DFT results

With r²SCAN, we obtain for a C-on-N substitution in trigonal TaMoN2 in P-3m1, no. 164 (x_C = 5.56%) a near-Fermi-level density of states (DOS, window half-width ≈ 0.4 eV) of 0.360 states/eV per atom. With DFT-LDA, we obtain for eta-MgZn2 a near-Fermi-level density of states (DOS, window half-width ≈ 0.4 eV) of 0.257 states/eV per atom. With DFT-LDA, we obtain for Ga substituting for Si in Ta2Si in Ibam (under -1% of biaxial strain in the (100) plane, 1 in 8) a near-Fermi-level density of states (DOS, window half-width ≈ 0.4 eV) of 0.579 states/eV per atom. With WC, we obtain for Ga substituting for Si in C54 TiSi2 in Fddd (25% Ga) a near-Fermi-level density of states (DOS, window half-width ≈ 0.4 eV) of 0.514 states/eV per atom. With r2SCAN+rVV10, we obtain for a F-on-C substitution in hexagonal WC in P-6m2, no. 187 (site fraction 1/18) a near-Fermi-level density of states (DOS, window half-width ≈ 0.4 eV) of 0.187 states/eV per atom. With GGA-PBEsol, we obtain for neutral Al on the Y site in D019 YAl3 (simulation box of 24 atoms) a near-Fermi-level density of states (DOS, window half-width ≈ 0.4 eV) of 0.352 states/eV per atom. With DFT-LDA, we obtain for a neutral interstitial H atom in cubic TaV4Cr in F-43m, no. 216 (simulation box of 24 atoms) a near-Fermi-level density of states (DOS, window half-width ≈ 0.4 eV) of 0.738 states/eV per atom. With WC, we obtain for a Nb-on-W substitution (next to 4 Mo and 4 W) in orthorhombic Ta2W3Mo2 in Fmm2, no. 42 (x_Nb = 8.33%) a near-Fermi-level density of states (DOS, window half-width ≈ 0.4 eV) of 0.535 states/eV per atom. Calculations on monoclinic TaWS4 in C2/m, no. 12 with PBE+rVV10L yield a near-Fermi-level density of states (DOS, window half-width ≈ 0.4 eV) of 0.403 states/eV per atom. Calculations on cubic Y2Ru2O7 in Fd-3m, no. 227 with PW91 yield a near-Fermi-level density of states (DOS, window half-width ≈ 0.4 eV) of 0.646 states/eV per atom, a spin polarization near the Fermi level of -17.43 % and a maximum atom-resolved spin moment of 0.310 Bohr magnetons. In experiments on Y2Ru2O7 (Fd-3m), the ordered moment is 1.36 μB (cubic pyrochlore, for Ru, neutron powder diffraction). Calculations on trigonal CSi3 in P3m1, no. 156 with SCAN (remark: doubtful) yield a near-Fermi-level density of states (DOS, window half-width ≈ 0.4 eV) of 0.122 states/eV per atom. With optB88-vdW, we obtain for rhombohedral Ag3Au2CuSn6 in R-3, no. 148 a near-Fermi-level density of states (DOS, window half-width ≈ 0.4 eV) of 0.373 states/eV per atom. With GGA-PBE, we obtain for monoclinic Nb2OSi in C2, no. 5 a near-Fermi-level density of states (DOS, window half-width ≈ 0.4 eV) of 0.437 states/eV per atom. Calculations on 211 MAX phase Zr2AlC with GGA-PBE yield a near-Fermi-level density of states (DOS, window half-width ≈ 0.4 eV) of 0.400 states/eV per atom. With AM05, we obtain for a C-on-N substitution in orthorhombic GaAlNAs in Pmm2, no. 25 (x_C = 12.5%) a near-Fermi-level density of states (DOS, window half-width ≈ 0.4 eV) of 0.177 states/eV per atom. Calculations on orthorhombic TiTaSi2 in Immm, no. 71 with LAK yield a near-Fermi-level density of states (DOS, window half-width ≈ 0.4 eV) of 0.423 states/eV per atom.